Task: estimate the GGA-PBE result for Dy2NiB6 (space group P4/mbm).
Answer: density ρ 7.74 g/cm3, energy relative to competing phases 51 meV/atom and total DOS at the Fermi energy 0.28 per eV per atom

Task: estimate the r2SCAN+U result for CrCoNaF6 (space group R3).
Answer: density ρ 3.64 g/cm3

Q: What does r²SCAN give for Pt2MgLi (space group I4/mmm)?
A: The density ρ is 12.09 g/cm3, the energy relative to competing phases is 32 meV/atom, the atomisation energy per atom is 4.41 eV per atom and the total DOS at the Fermi energy is 0.27 per eV per atom.

Q: What does r²SCAN give for Mn2Mg2LiTe5 (space group C2)?
A: The E_f is -0.8 eV per atom.

Q: What does GGA-PBE give for Cr6CSb2N (space group Fm-3m) (no spin)?
A: The shear modulus is 67 GPa and the E-modulus is 182 GPa.

Q: What does r2SCAN+U give for CoF3 (cobalt(III) fluoride) (space group Pnma)?
A: The density ρ is 3.90 g/cm3.
As measured, CoF3 (R-3c) has a density of 3.9 g/cm³.

Q: What does GGA-PBE give for hexagonal rhenium diboride?
A: The shear modulus is 273 GPa and the E-modulus is 646 GPa.
Experimentally, it has a shear modulus of 276 GPa (polycrystal, 300 K, resonant ultrasound spectroscopy) and a Young's modulus of 642 GPa (polycrystal, 300 K, resonant ultrasound spectroscopy).

Task: estimate the GGA-PBE result for VCu2RbS4 (space group Ama2).
Answer: magnetic moment 0.0 Bohr magnetons per atom

Q: What does GGA-PBE give for Gd2EuSe4 (space group I-42d)?
A: The density ρ is 7.40 g/cm3, the energy relative to competing phases is 6 meV/atom and the atomisation energy per atom is 4.77 eV per atom.

Q: What does r²SCAN give for the (100) surface of TaIr3B (space group Pm-3m)?
A: The E_surf is 0.5 J m-2.

Q: What does GGA-PBE give for Ga4Ir4Y3 (space group Immm)?
A: The E_f is -0.7 eV per atom.

Task: estimate the r²SCAN result for IrNiPb2O6 (space group C2/m).
Answer: E_f -1.0 eV per atom

Q: What does r²SCAN give for ZnPt3Y4 (space group Imm2)?
A: The V/N is 23 Å^3/atom.

Task: estimate the r²SCAN result for NbAcO4 (space group Cmc21).
Answer: V/N 14 Å^3/atom

Task: estimate the PBEsol+DMFT at 600 K result for MnCuF4 (space group P21) (double counting: following, kelvin: 600).
Answer: relative DMFT spectral weight of the magnetic ions at the poorer gap edge (taken as 0 for no gap or a gap set by a wide band) 48 %

Task: estimate the GGA-PBE result for BiBaF5 (space group C2/c).
Answer: E_f -3.1 eV per atom

Task: estimate the r2SCAN+rVV10 result for FeBr2·2H2O (space group C2/m).
Answer: E_f -1.0 eV per atom

Task: estimate the PBEsol+DMFT at 600 K with a fixed double counting, paramagnetic result for Co2NiZn (space group Pmma) (double counting: fixed, kelvin: 600).
Answer: DMFT spectral gap in the paramagnetic state 0.0 eV, DMFT mass enhancement 2.2, Sommerfeld constant per formula unit calculated within DMFT 47.4 mJ/(mol K²), largest long-lived local moment along one axis in paramagnetic DMFT 0.8 Bohr magnetons and maximum DMFT instantaneous local moment √⟨m_z²⟩ 1.61 Bohr magnetons

Q: What does GGA-PBEsol give for PdNa2P (space group R3m)?
A: The E_f is -0.4 eV per atom.

Q: What does r²SCAN give for NiCs2GeBr6 (space group P-6m2)?
A: The largest atomic magnetic moment is 1.56 Bohr magnetons, the magnetization is 0.00 T and the E(lowest non-FM order) − E(FM) is -3 meV per magnetic atom.

Task: estimate the r2SCAN+U result for VCsF3 (space group R-3m).
Answer: density ρ 4.66 g/cm3

Q: What does r²SCAN give for Ti2Ac2As2O3 (space group I4/mmm) (remark: the magnetic order is undecided)?
A: The magnetic moment is 0.2 Bohr magnetons per atom.

Q: What does r2SCAN+U give for VMnF6 (space group R-3)?
A: The largest atomic magnetic moment is 4.21 Bohr magnetons, the magnetization is 0.00 T and the E(lowest non-FM order) − E(FM) is -3 meV per magnetic atom.

Q: What does GGA-PBE give for PtK2P2 (space group Cmcm)?
A: The density ρ is 4.08 g/cm3 and the atomisation energy per atom is 3.40 eV per atom.

Task: estimate the r2SCAN+rVV10 result for Pt3Tl2 (space group P63/mmc).
Answer: V/N 19 Å^3/atom
In the lab, it shows a volume of 19.11 Å³/atom (diffraction).

Task: estimate the r²SCAN result for Sc3Pt4Si4 (space group Immm).
Answer: E_f -1.1 eV per atom

Task: estimate the r2SCAN+U result for Cr2Li3O5 (space group P1).
Answer: largest atomic magnetic moment 2.36 Bohr magnetons and magnetization 0.00 T

Task: estimate the GGA-PBE result for Al4Ni9Nb3 (space group Pm-3m).
Answer: E_f -0.4 eV per atom

Q: What does r2SCAN+rVV10 give for BaAs2P (space group C2/m)?
A: The density ρ is 4.95 g/cm3, the energy relative to competing phases is 11 meV/atom and the atomisation energy per atom is 3.78 eV per atom.

Q: What does r2SCAN+U give for VCaRb2F6 (space group Fm-3m)?
A: The V/N is 16 Å^3/atom.

Q: What does r²SCAN give for EuSiP2O8 (space group C2/m)?
A: The V/N is 12 Å^3/atom.

Task: estimate the r2SCAN+rVV10 result for Sn2AgSbTe4 (space group P4/mmm).
Answer: theoretical bandgap 0.0 eV